Computed values

With DFT-HSE06, we obtain for tetragonal SrKRbCl4 [I4mm] a calculated energy gap of 5.88 eV.

With DFT-HSE06, we obtain for cubic inverse perovskite Ca3GeO a calculated energy gap of 0.48 eV. Experiment gives Ca3GeO (Imma) an optical gap of 0.8 eV (from a Tauc plot for a direct gap, at room temperature, by diffuse reflectance, on a pressed powder).

Calculations on Cu9Ti2O6(B2O5)2(BO3)2 [P-1] with DFT-r2SCAN yield a calculated energy gap of 1.28 eV.

Calculations on orthorhombic RhPTe [Pbca] with DFT-HSE06 yield a calculated energy gap of 1.08 eV.

Calculations on orthorhombic Co5Fe3 [Fmmm] with DFT-r2SCAN yield a calculated energy gap of 0.00 eV.

Calculations on HgCd3Cl8 [R-3m] with DFT-HSE06 yield a calculated energy gap of 3.78 eV.

With DFT-HSE06, we obtain for FeHf4S8 [C2/m] a calculated energy gap of 0.00 eV.

With DFT-r2SCAN, we obtain for BaEuF5 [C2/c] a calculated energy gap of 1.01 eV.